We ran LDA on 1T-HfS2 and found that its cell volume per atom is 20.7 Å^3/atom. When Cs4K2Mn2O7 (space group P21/c) is calculated with PBE+U, the cell volume per atom is 22.6 Å^3/atom. When ScInBN3 (space group P3m1) is calculated with LDA, the cell volume per atom is 9.6 Å^3/atom. When Ba2MnCu2O5 (space group Cmmm) is calculated with PBE+U, the cell volume per atom is 15.9 Å^3/atom. As measured, unstrained FePt3 (Pm-3m) has a volume of 14.42 Å³/atom (diffraction). When FePt3 (space group P4/mmm) (-0.8% axial strain in the [001] direction) is calculated with PBEsol, the cell volume per atom is 14.3 Å^3/atom. When AlGa3N4 (space group Cm) (Cm ordering, 46% unlike pairs) is calculated with PBEsol, the cell volume per atom is 11.1 Å^3/atom. When SnGeO4 (space group P-3m1) is calculated with LDA, the cell volume per atom is 11.9 Å^3/atom. As measured, unstrained NaBr (Fm-3m) has a volume of 26.64 Å³/atom (diffraction). When rock-salt NaBr (space group Fm-3m) (-1.2% biaxial strain in the (001) plane) is calculated with PBE+D3(BJ), the cell volume per atom is 25.1 Å^3/atom. We ran PBE on In4Te2SeS (space group Fmm2) (pressurized to 1 GPa) and found that its cell volume per atom is 29.9 Å^3/atom. When CsRbGe2Cl6 (space group P4/mmm) is calculated with PBEsol, the cell volume per atom is 28.2 Å^3/atom. When AlB2-type NbB2 (space group P6/mmm) (pressurized to 2.5 GPa) is calculated with rSCAN, the cell volume per atom is 9.1 Å^3/atom. When LuAlN2 (space group P4/mmm) is calculated with PBEsol, the cell volume per atom is 11.1 Å^3/atom. We ran PBEsol on Zn3PSb (space group Pmm2) (+1.2% equibiaxial strain in (001)) and found that its cell volume per atom is 20.8 Å^3/atom. We ran PBE+U on BaMnP2O8 (space group P-3m1) and found that its cell volume per atom is 14.2 Å^3/atom. In the lab, unstrained ZnS (10-layer polytype, P63mc) shows a volume of 19.76 Å³/atom (diffraction). We ran SevenNet-0 (machine-learned potential) on 10H-ZnS (space group P63mc) (-2.4% uniaxial strain along [0001]) and found that its cell volume per atom is 20.0 Å^3/atom. We ran MACE-MPA-0 (machine-learned potential) on Sr2ZrTiO6 (space group I4/m) and found that its cell volume per atom is 13.3 Å^3/atom. When Sc2InGaO6 (space group P-3m1) (+0.8% biaxial strain in the (0001) plane) is calculated with PBEsol, the cell volume per atom is 12.2 Å^3/atom. We ran LAK on Sc2BiAlO6 (space group R3) and found that its cell volume per atom is 11.9 Å^3/atom. When B2NP (space group P-6m2) is calculated with PET-MAD-S 1.6+D3(BJ) (machine-learned potential), the cell volume per atom is 12.9 Å^3/atom. Experiment gives La2Co3 (Cmce) a volume of 19.59 Å³/atom (diffraction). When La2Co3 (space group Cmce) is calculated with MACE-MPA-0 (machine-learned potential), the cell volume per atom is 19.2 Å^3/atom. As measured, unstrained Pt2Si (I4/mmm) has a volume of 15.49 Å³/atom (diffraction). When Pt2Si (space group P-62m) (-2.4% equibiaxial strain in (0001)) is calculated with PBEsol, the cell volume per atom is 14.2 Å^3/atom. Experimentally, unstrained HgI (I4/mmm) has a volume of 35.39 Å³/atom (diffraction). We ran LDA on moschelite (HgI) (-0.75% axial strain in the [100] direction) and found that its cell volume per atom is 32.1 Å^3/atom. We ran PET-MAD-S 1.6 (machine-learned potential) on TlAlSe2 (space group I4/mcm) (+2.25% biaxial strain in the (100) plane) and found that its cell volume per atom is 27.3 Å^3/atom. When Rb2WCl6 (Fm-3m) is measured, the volume is 27.42 Å³/atom (293 K, diffraction). We ran r2SCAN on Rb2WCl6 (space group Fm-3m) and found that its cell volume per atom is 27.4 Å^3/atom.